Computed values

Formula  Space group  Case  Functional  Remark  Result  lab value
Ni2MnGa  Fm-3m, #225  -  HSE06+D3  -  total magnetic moment per atom 1.50 Bohr magnetons per atom  saturation moment per atom 1.05 μB
Er2CdS4  Fd-3m, #227  on the r2SCAN structure  HISS  4f levels left out  calculated minimum direct energy gap 2.60 eV  optical gap 1.8 eV (spinel, approximate, optical absorption)
A15 Mo3Ga  -  -  HSE06+D3  -  unit-cell edge length a 4.853 Å  a = 4.943 Å (β-W type)
ZnTe (zinc telluride)  F-43m, #216  -  PBE0  -  unit-cell edge length a 6.143 Å  a = 6.101 Å (powder, X-ray diffraction)
ScSI  Pmmn, #59  -  r2SCAN meta-GGA  -  binding energy per atom relative to free atoms 4.62 eV atom⁻¹  -
powellite (calcium molybdate)  -  -  GGA-PBE  -  unit-cell edge length a 5.282 Å; cell parameter along the c axis 11.571 Å  a = 5.224, c = 11.427 Å (tetragonal scheelite, synchrotron powder XRD)
CuMnO2  C2/m  -  r²SCAN+D3  -  B_0 134 GPa  bulk modulus 116 GPa (monoclinic distorted delafossite, powder, synchrotron XRD in diamond anvil cell)
spinel-type potassium tetracyanozincate  -  -  r²SCAN0  -  G_iso 4.52 GPa; polycrystalline Young's modulus E 12.6 GPa; aggregate Poisson's ratio 0.391; second-order elastic constant C11 27.4 GPa; second-order elastic constant C12 15.2 GPa; second-order elastic constant C13 15.2 GPa  -
zinc-blende CdTe  F-43m  on the r2SCAN+rVV10 structure  r²SCANh  -  calculated minimum direct energy gap 1.71 eV  band gap 1.44 eV (cubic, direct)
theta-copper dialuminide  I4/mcm, #140  -  optB86b-vdW  -  unit-cell edge length a 6.060 Å; cell parameter along the c axis 4.817 Å  a = 6.05, c = 4.88 Å (C16)
rock-salt ytterbium monoselenide  -  -  GGA-PBE  -  unit-cell edge length a 5.856 Å  a = 5.932 Å (NaCl type, 298 K)
Li2O  Fm-3m  -  HSE06 hybrid DFT  -  calculated band-gap energy 6.66 eV  band gap 8.0 eV
CeRu2Si2  I4/mmm, #139  -  r²SCAN+rVV10  -  unit-cell edge length a 4.189 Å; cell parameter along the c axis 9.672 Å  a = 4.197, c = 9.797 Å (body-centred tetragonal ThCr2Si2 type, diffraction)
full-Heusler LiPd2Ge  -  -  GGA-PBE  -  heat of formation -0.60 eV atom⁻¹  -
rutile germanium dioxide  -  -  BEEF-vdW  -  second-order elastic constant C33 494 GPa; second-order elastic constant C44 130 GPa; second-order elastic constant C66 222 GPa  C33 599.4 GPa (rutile structure, 298 K), C44 161.5 GPa (rutile structure, 298 K), C66 258.4 GPa (rutile structure, 298 K)
CoTa2O6 (cobalt tantalate)  P42/mnm, #136  -  revPBE+D3  D3 may have made this false  clamped-ion dielectric permittivity ε(∞) 6.55  -